When cubic rubidium sulphide is calculated with DFT (PBE), the theoretical max. energy gap near E_F is 1.973 eV and the theoretical electronic gap between occupied and empty levels is 1.973 eV. When ordered Ag₂Se₀.₅Te₀.₅ [Pc] is calculated with DFT (PBEsol), the volume is 20.7 Å³ per atom. When a two-dimensional crystal of BiSbSeTe₂ [Pm] (1-layer) is calculated with PBE+D3(BJ), the energy of cleavage is 0.46 J/m2. We ran DFT (PBE) on a two-dimensional crystal of PtSe₄Sn and found that its ionization energy is 5.42 eV. When a (100) slab of GePtSiTi [Pmn2₁] (slab thickness = 3.6 Å) is calculated with r2SCAN meta-GGA (remark: doubtful: it includes the strain energy of another functional's geometry), the specific surface energy is 1.38 J/m2. We ran AM05 on the (010) surface of SiSn [Cm] (4.2 Å film, hydrogen-capped) and found that its theoretical minimum vertical band gap is 1.889 eV. We ran DFT (PBEsol) on the (11-20) surface of InAlAsSb [R3m] (8.6 Å film) and found that its ionization energy is 4.94 eV. When a two-dimensional crystal of IIn₂Sb [P6₃mc] (2L) is calculated with PBE+D3(BJ) (remark: doubtful), the EA is 3.91 eV. When TlZn₃ [Immm] is calculated with DFT (PBEsol), the volume is 18.5 Å³ per atom. We ran DFT (PBE) on a (010) slab of O₄TiV [Cmmm] (slab thickness = 6.6 Å) and found that its ⟨d_NN⟩ is 1.845 Å, its film thickness (nucleus to nucleus) is 5.883 Å and its shortest nearest-neighbor distance is 1.776 Å. We ran HSE03 on Ge3Si3N8 [Cc] and found that its theoretical max. energy gap near E_F is 4.349 eV and its theoretical electronic gap between occupied and empty levels is 4.349 eV. We ran DFT-LDA on TiNb2CN2 [P-3m1] (remark: doubtful: it includes the strain energy of another functional's geometry) and found that its ΔE_f is -1.40 eV per atom. We ran PBE+D3(BJ) on gamma-indium(II) selenide [R3m] and found that its theoretical band gap is 0.29 eV. When it is measured, the band gap is 1.26 eV (300 K, Photoluminescence). We ran DFT (PBEsol) on a (11-20) slab of AsGaIn₂Sb₂ [P3m1] (slab thickness = 6.6 Å) and found that its ionization energy is 4.70 eV. When ordered Hf₀.₅Ti₀.₅Si₂ [Amm2] is calculated with revTPSS, the average DOS within approximately ±0.4 eV of the Fermi level is 0.282 states/eV per atom. We ran BLYP on a Ga_In⁰ center (site 1 of 3) in AlGa₂In₃N₆ [Cm] (36-atom supercell, elemental reference states) (remark: doubtful: it includes the strain energy of another functional's geometry) and found that its energy of formation is -1.80 eV.